Calculations on Ir3Lu5 (space group P63/mcm, No. 193) with DFT (PBE) yield an energy of formation of -0.80 eV per atom.

With DFT (r2SCAN), we obtain for KNi2Sb2 (space group C2/m, No. 12) a volume of 23.8 Å³ per atom.

Experimentally, Au3In (Pmmn) has a volume of 17.98 Å³/atom (diffraction). Calculations on Au3In (space group R-3m) with DFT (r2SCAN) yield a volume of 18.4 Å³ per atom.

With DFT (r2SCAN), we obtain for O4TlVZn (space group R3, No. 146) a density of 5.16 g/cm³, an energy above competing phases of 13 meV/atom and a cohesive energy of 4.79 eV/atom.

With DFT (r2SCAN), we obtain for LiNSr (space group P42/mmc, No. 131) an electronic permittivity by r2SCAN of 5.84.

Calculations on F6MoRh (space group R-3, No. 148) with r²SCAN+U yield an energy of formation of -2.30 eV per atom.

Experimentally, Bi2TeSe2 (alloy, R-3m) has a band gap of 0.25 eV (ARPES at 10-80 K). With hybrid DFT (HSE06), we obtain for Bi2TeSe2 (space group Pnma) a computed least direct gap of 1.41 eV.

Calculations on LiO6RuW (space group Pbcn, No. 60) with HSE06+D3 yield a computed band gap of 1.85 eV.

With DFT (r2SCAN), we obtain for NiSiSr2 (space group P63/mmc, No. 194) a net moment of 0.00 μB per atom.

With DFT (r2SCAN), we obtain for O4ReW (space group P21, No. 4) a density of 10.97 g/cm³, a cohesive energy of 6.33 eV/atom and a states at Fermi level of 0.175 per eV per atom.

Calculations on Mn2PdPt2 (space group I4mm, No. 107) with DFT (PBE) yield a net moment of 0.00 μB per atom.

Calculations on B4CoNb3 (space group Immm, No. 71) with DFT (PBE) yield a computed band gap of 0.00 eV.